LiBS2 [#33]
functional: DFT (PBE)
average volume per atom: 15.1 Å3/atom

RbAg(CN)2 [#140]
functional: DFT (r2SCAN)
average volume per atom: 22.5 Å3/atom

Cs3CuO3 [P63/m]
functional: r2SCAN+rVV10
average volume per atom: 25.4 Å3/atom

CuTiF4 [#14]
functional: r2SCAN+rVV10
average volume per atom: 12.4 Å3/atom

VF2 [P312]
functional: r2SCAN+rVV10
average volume per atom: 12.5 Å3/atom
experiment: VF2 (P42/mnm): volume = 12.44 Å³/atom (diffraction)

Na2PdGe [P63/mmc]
functional: DFT (r2SCAN)
average volume per atom: 21.9 Å3/atom

SrMnF4 [Cmc21]
functional: DFT (PBE)
average volume per atom: 15.3 Å3/atom

ReCl4 [#64]
functional: r2SCAN+rVV10
average volume per atom: 22.8 Å3/atom

CsSb2F7 [#15]
functional: DFT (PBE)
average volume per atom: 20.4 Å3/atom
experiment: volume = 18.58 Å³/atom (diffraction)

pyrite-type RuTe2
functional: DFT (PBE)
average volume per atom: 22.5 Å3/atom
experiment: volume = 21.75 Å³/atom (diffraction)

AgNi2Cl7 [P2/c]
functional: DFT (r2SCAN)
average volume per atom: 25.9 Å3/atom

Na4Li11Nb5O20 [#13]
functional: hybrid DFT (HSE06)
average volume per atom: 10.0 Å3/atom

CaHfAu2Ge2 [#115]
functional: DFT (PBE)
average volume per atom: 22.0 Å3/atom

Ca4MnSe5 [#166]
functional: r2SCAN+rVV10
average volume per atom: 24.5 Å3/atom

YSiTe [Pnma]
functional: DFT (r2SCAN)
average volume per atom: 25.4 Å3/atom

AsNS2F6 [#12]
functional: rev-vdW-DF2
average volume per atom: 16.0 Å3/atom

ZnCo4O5 [#119]
functional: hybrid DFT (HSE06)
average volume per atom: 11.9 Å3/atom

K3Fe2Br2Cl7 [C2]
functional: r2SCAN+U+rVV10
average volume per atom: 26.0 Å3/atom

RbK2Ag3As2 [R-3m]
functional: r2SCAN+rVV10
average volume per atom: 27.4 Å3/atom

Y2Co3Ir [#166]
functional: DFT (r2SCAN)
average volume per atom: 16.2 Å3/atom

PbLa2Se4 [#122]
functional: r2SCAN+rVV10
average volume per atom: 27.0 Å3/atom

V2Pt [#194]
functional: DFT (PBE)
average volume per atom: 14.5 Å3/atom

Ca2MnFeSn2 [#129]
functional: DFT (r2SCAN)
average volume per atom: 24.5 Å3/atom

CrHfN [#129], nonmagnetic calculation
functional: DFT (r2SCAN)
average volume per atom: 11.8 Å3/atom

ScRuSn [#189]
functional: DFT (r2SCAN)
average volume per atom: 18.8 Å3/atom

TlTbTe2 [#166]
functional: r2SCAN+rVV10
average volume per atom: 34.3 Å3/atom

Cr2Se3 [#167]
functional: DFT (r2SCAN)
average volume per atom: 20.0 Å3/atom
experiment: Cr2Se3 (R-3): volume = 19.49 Å³/atom (diffraction)

EuMg2Sb2 [P-3m1]
functional: DFT (r2SCAN)
average volume per atom: 29.5 Å3/atom
experiment: volume = 29.49 Å³/atom (diffraction)

LuMn5Bi6 [#148]
functional: DFT (r2SCAN)
average volume per atom: 25.6 Å3/atom

Ni4BeAs [#174]
functional: DFT (r2SCAN)
average volume per atom: 10.7 Å3/atom

LiAlF4 [#15]
functional: hybrid DFT (HSE06)
average volume per atom: 12.0 Å3/atom

CsClO4 [#11]
functional: r2SCAN+rVV10
average volume per atom: 18.4 Å3/atom
experiment: CsClO4 (F-43m): volume = 21.01 Å³/atom (diffraction)